| crystal | symmetry | case | method | result | lab value |
|---|---|---|---|---|---|
| tetragonal NbTiN2 | P4/nmm, tetragonal | constrained to the HfTiN2 lattice | PBEsol | density of states within about 0.2 eV of the Fermi level 0.471 states/eV per atom | - |
| calcite-type lutetium borate | - | - | PET-OMAD-S (machine-learned potential) | volume 11.6 Å³/atom | volume 11.31 Å³/atom (diffraction) |
| TaWAl4 | P4/mmm | - | PBEsol | resistivity times mean free path, ρλ (along c) 15.54 10⁻¹⁶ Ω m² | - |
| α-quartz silica | P3_121, trigonal | -2.4% (0001) biaxial strain | PBEsol | volume 12.3 Å³/atom | unstrained SiO2 (P3221): volume 12.56 Å³/atom (diffraction) |
| cubic Na7LiS4 | P-43m, cubic | - | PET-OMAD-S (machine-learned potential) | bulk modulus 31 GPa | - |
| rhombohedral CsBiSe2 | R-3m, rhombohedral | - | HSE06 | calculated band gap 1.58 eV | - |
| Heusler HfNi2Al | Fm-3m, cubic | - | PBEsol | volume 13.6 Å³/atom | - |
| alpha-calcium fluoride | - | - | PET-MAD-S 1.6 (machine-learned potential) | volume 13.5 Å³/atom | volume 13.59 Å³/atom (diffraction) |
| cubic Zn2C | Fm-3m, cubic | - | PBEsol | calculated band gap 0.00 eV | - |
| rhombohedral NaInO2 (sodium indate) | R-3m, rhombohedral | - | HSE06@PBE | calculated band gap 3.52 eV | band gap 3.9 eV (powder) |
| hcp magnesium | P6_3/mmc, hexagonal | +1.5% (10-10) biaxial strain | PBE | lowest optical phonon at the zone centre (negative if imaginary) 115.4 cm⁻¹ | - |
| hexagonal diamond silicon | - | - | PET-OMAD-S (machine-learned potential) | volume 20.0 Å³/atom | Si (Fd-3m): volume 20.02 Å³/atom (300 K, diffraction) |